Calculated properties

crystal	space group	system	functional	remark	result	measured
CePtSi2	Cmcm	-	DFT (r2SCAN)	-	heat of formation -1.1 eV/atom	-
8H-CSi	P6_3mc	-	DFT (r2SCAN)	-	ρ 3.22 g/cm3; signed distance to the hull of all other phases (positive above) -300 meV atom⁻¹; cohesive energy 6.44 eV/atom	CSi (phase not stated): cohesive energy = 1230 kJ/mol, or 6.374 eV per atom (enthalpy of atomization); CSi (α (hexagonal), P63mc): density = 3.217 g/cm³
IrMn2Pt	P4/mmm	-	DFT (r2SCAN)	-	volume per atom 14 A^3/atom	-
As2CoK2	Cmcm	-	r²SCAN+rVV10	-	heat of formation -0.3 eV/atom	-
Li2S4W	I-42m	-	DFT (r2SCAN)	-	heat of formation -1.0 eV/atom	-
AlF6Li2Na	Pna2_1	-	DFT (r2SCAN)	-	volume per atom 10 A^3/atom	-
CrF8KNi2	C2/m	-	r²SCAN+U+rVV10	the magnetic order is undecided	net spin moment 0.1 μB per atom	-
Fe5PSi2	I4/mcm	-	DFT (r2SCAN)	-	net spin moment 1.3 μB per atom	-
MgNiRe2O6	R3	-	r²SCAN+U	-	heat of formation -1.8 eV/atom	-
BH6Na3	Cc	-	DFT (r2SCAN)	-	ρ 1.12 g/cm3; cohesive energy 2.66 eV/atom	-
Hg2S	P3_121	-	HSE06+D3	-	theoretical smallest direct gap 1.19 eV; bandgap calculated with spin–orbit coupling (SOC) 0.98 eV; ρ 9.82 g/cm3; signed distance to the hull of all other phases (positive above) 47 meV atom⁻¹	-
Cl6CsKPb	F-43m	-	HSEsol	-	volume per atom 30 A^3/atom	-
Sb2O3	Pccn	-	DFT (PBE)	-	ρ 5.22 g/cm3; signed distance to the hull of all other phases (positive above) -87 meV atom⁻¹; cohesive energy 4.23 eV/atom	density = 5.67 g/cm³ (orthorhombic (valentinite), 298 K); Sb2O3 (phase not stated): cohesive energy = 4.0547 eV per atom (0 K)
BaPd5Pb3	Cmcm	no spin	DFT (r2SCAN)	-	heat of formation -0.4 eV/atom	-
BK3P2	P4_2/mnm	-	DFT (r2SCAN)	-	net spin moment 0.0 μB per atom	-
Cr2O4Rh	Fd-3m	-	r²SCAN+U	-	volume per atom 11 A^3/atom	-
NbSn13	P4/m	-	DFT (r2SCAN)	-	volumetric elastic modulus 59 GPa; shear modulus G 25 GPa; Young's modulus E 65 GPa	-
F12Li4Ni3	R-3	-	r²SCAN+U	the magnetic order is undecided	net spin moment 0.2 μB per atom	-
BiVO4	Cm	-	DFT (PBE)	-	volume per atom 21 A^3/atom	BiVO4 (Pbcn): volume = 13.51 Å³/atom (diffraction)
As2Ba2Sr	P-3m1	-	DFT (PBE)	-	heat of formation -1.1 eV/atom	-
KNO5Pd	P3	-	r²SCAN+rVV10	-	heat of formation -0.8 eV/atom	-
Al7CrNiV	I4/mmm	-	DFT (r2SCAN)	-	net spin moment 0.0 μB per atom	-
CoK2O2	I4/mmm	-	r²SCAN+rVV10	-	ρ 2.89 g/cm3; signed distance to the hull of all other phases (positive above) 49 meV atom⁻¹; cohesive energy 3.86 eV/atom	-
scheelite-type O4RbRe	-	-	hybrid DFT (HSE06)	-	theoretical smallest direct gap 5.82 eV	-